First-principles data

Compound & Symmetry & System & experimental value & Theory & Remark & Result \\
\hline
tetragonal Ba2 Ce1 Nb1 O6 & No. 123 & - & - & SevenNet-l3i5 (machine-learned potential) & - & lowest zone-center optical phonon frequency (negative if imaginary) -113.1 cm^-1 \\
β-hafnium nitride chloride & - & +1.5% biaxial strain in the (0001) plane & - & PBE+D3(BJ) & - & lowest zone-center optical phonon frequency (negative if imaginary) 107.8 cm^-1; mean high-frequency relative permittivity 5.112; directionally averaged long-wavelength refractive index 2.261; birefringence Δn (n$_e$ − n$_o$) -0.357 \\
InGaAs2 & P3m1 & - & - & PBEsol+D3(BJ) & - & V/N 24.8 Å3/atom \\
monoclinic Hf3 N5 Ti2 & No. 12 & -0.75% biaxial strain in the (100) plane & - & PET-OMAD-S (machine-learned potential) & - & E$_{strain}$ 1.852 meV per atom; avg. in-plane stress (+ = tension) -3.710 GPa \\
tetragonal Bi1 Li1 O1 S1 & No. 129 & - & - & vdW-DF-cx & - & G$_{VRH}$ 40.99 GPa; polycrystalline Young's modulus (Hill) 103.3 GPa; elastic constant C$_{11}$ 144.7 GPa; elastic constant C$_{12}$ 62.78 GPa; elastic constant C$_{13}$ 43.53 GPa \\
Al2AsSb & R3m & - & - & optB88-vdW & - & elastic constant C$_{13}$ 26.60 GPa; elastic constant C$_{33}$ 116.6 GPa; elastic constant C$_{44}$ 30.83 GPa; Poisson's ratio (Voigt–Reuss–Hill average) 0.241; calculated Vickers hardness (empirical relation) 5.241 GPa; longitudinal wave speed c$_L$ in a polycrystal 5.127 km/s \\
trigonal Al2 C2 Cr3 Ti1 & No. 156 & -1.2% uniaxial strain along [11-20] & - & DFT-PBEsol & - & unit-cell parameter a 2.860 angstrom; unit-cell parameter c 12.86 angstrom; volumetric mass density 5.171 g/cc; ⟨d$_{NN}$⟩ 2.129 angstrom; shortest Al–neighbor distance in the first coordination shell 2.632 angstrom; longest Al–neighbour distance in the first coordination sphere 2.860 angstrom \\
VTaNbC3 & P3m1 & - & - & SevenNet-l3i5 (machine-learned potential) & - & B$_0$ 311 GPa \\
tetragonal La1 Mg1 O4 Ti1 & No. 107 & - & - & DFT-PBEsol & - & total magnetic moment per atom 0.14 μ_B/atom \\
CuPt-ordered InGaP$_2$ & - & +1.5% biaxial strain in the (0001) plane & - & DFT-PBEsol & - & unit-cell parameter a 4.059 angstrom; unit-cell parameter c 19.52 angstrom; volumetric mass density 4.408 g/cc; ⟨d$_{NN}$⟩ 2.415 angstrom; shortest In–neighbor distance in the first coordination shell 2.513 angstrom; longest In–neighbour distance in the first coordination sphere 2.546 angstrom \\
tetragonal Si3 Sn1 & No. 115 & +1% biaxial strain in the (110) plane & - & GFN1-xTB (tight binding) & - & lowest zone-center optical phonon frequency (negative if imaginary) 77.05 cm^-1 \\
cubic barium titanate & No. 221 & +3% biaxial strain in the (001) plane & unstrained BaTiO3 (Pm-3m): band gap = 3.41 eV (thermal gap from high-temperature equilibrium conductivity (above 600 C), conductivity minimum vs PO2) & hybrid DFT (HSE06) & - & computed band-gap energy 2.86 eV \\
ilmenite-type LiNbO3 & R-3 & - & a = 5.212, c = 14.356 Å (powder, Powder X-ray Rietveld refinement); LiNbO3 (R3c): density = 4.7 g/cm³ (single crystal, Li-deficient) & DFT (r2SCAN) & - & unit-cell parameter a 5.209 angstrom; unit-cell parameter c 14.22 angstrom; volumetric mass density 4.408 g/cc; ⟨d$_{NN}$⟩ 1.936 angstrom \\
GaAlPSb & Pmm2 & on the lattice of GaAlAsSb & - & DFT-PBEsol & - & B$_0$ 50 GPa \\
zinc-blende SnGe & - & - & - & GFN1-xTB (tight binding) & - & G$_{VRH}$ 22.60 GPa; polycrystalline Young's modulus (Hill) 60.76 GPa; elastic constant C$_{11}$ 86.25 GPa; elastic constant C$_{12}$ 54.31 GPa; elastic constant C$_{44}$ 28.53 GPa \\
orthorhombic Ba3 O12 Sn4 Sr1 & No. 25 & - & - & MACE-MPA-0 (machine-learned potential) & - & formation energy from the elements -2.33 eV per atom \\
cubic double perovskite strontium chromium rhenium oxide & - & -2.4% biaxial strain in the (111) plane & unstrained Sr2CrReO6 (Fm-3m): a = 7.815 Å (powder, X-ray diffraction) & DFT-PBEsol & doubtful & unit-cell parameter a 7.701 angstrom; volumetric mass density 7.421 g/cc; ⟨d$_{NN}$⟩ 2.066 angstrom; shortest Sr–neighbor distance in the first coordination shell 2.680 angstrom; longest Sr–neighbour distance in the first coordination sphere 2.778 angstrom; (111) out-of-plane strain 2.203 % \\
Ge1 Sb4 Sn1 Te8 & - & free-standing 2D crystal, +2% biaxial strain in its plane & - & DFT-PBEsol & - & ⟨d$_{NN}$⟩ 2.994 angstrom; height difference Δz between the highest and lowest atoms 10.68 angstrom; shortest Ge–neighbor distance in the first coordination shell 2.998 angstrom; longest Ge–neighbour distance in the first coordination sphere 2.999 angstrom \\
orthorhombic O4 Si1 Sn1 & No. 65 & -1% biaxial strain in the (001) plane & - & DFT (r2SCAN) & - & ε(0) 12.6 \\
monoclinic Bi1 Ge2 S5 Sb1 & No. 8 & -1.5% uniaxial strain along [001] & - & DFT (r2SCAN) & - & computed band-gap energy 0.39 eV \\
tetragonal Ir1 Mn1 O7 Sr3 & No. 107 & - & - & PBE+U & - & total magnetic moment per atom 0.32 μ_B/atom \\
monoclinic As4 La1 Sr2 Ta1 & No. 12 & - & - & DFT-PBE & - & DOS within ~0.2 eV of E$_F$ 0.205 states/eV per atom \\
wurtzite indium antimonide & - & -0.75% uniaxial strain along [1-100] & unstrained InSb (zinc blende, F-43m): highest zone-centre phonon = 180 cm⁻¹ (Raman spectroscopy) & DFT (r2SCAN) & without LO-TO splitting & ω$_{max}$(Γ) 177 cm^-1 \\
dolomite (CaMgC$_2$O$_6$) & - & - & - & DFT-PBEsol & - & computed band-gap energy 5.03 eV \\
Mo1 O6 W1 & - & free-standing 2D crystal & - & HSEsol & - & computed band-gap energy 2.30 eV \\
3C-silicon carbide & - & - & smallest direct gap = 6.0 eV (3C, 298 K) & GW (G₀W₀@PBE) & - & computed minimum direct energy gap 5.618 eV \\
BaNiHfO4 & I4mm & - & - & DFT-PBE & doubtful & DOS within ~0.2 eV of E$_F$ 0.189 states/eV per atom \\
tetragonal tungsten disilicide & - & -1.2% uniaxial strain along [110] & - & LAK & - & DOS within ~0.2 eV of E$_F$ 0.065 states/eV per atom \\
trigonal Mo1 N3 Ti2 & No. 164 & - & - & PET-OMAD-S (machine-learned potential) & - & B$_0$ 285 GPa \\
SrHfO3 & P4mm & - & SrHfO3 (cubic perovskite, Pm-3m): band gap = 6.1 eV & hybrid DFT (HSE06) & - & computed band-gap energy 5.32 eV \\
monoclinic Cr1 Hf1 N4 Ti2 & No. 10 & - & - & DFT-PBEsol & - & DOS within ~0.2 eV of E$_F$ 0.478 states/eV per atom; spin polarisation of the electronic states near the Fermi level 8.21 %; maximum spin magnetic moment on a single atom 2.119 μ_B \\
rhombohedral Cr3 Nb3 Si2 & No. 155 & - & - & DFT-PBEsol & - & formation energy from the elements -0.35 eV per atom \\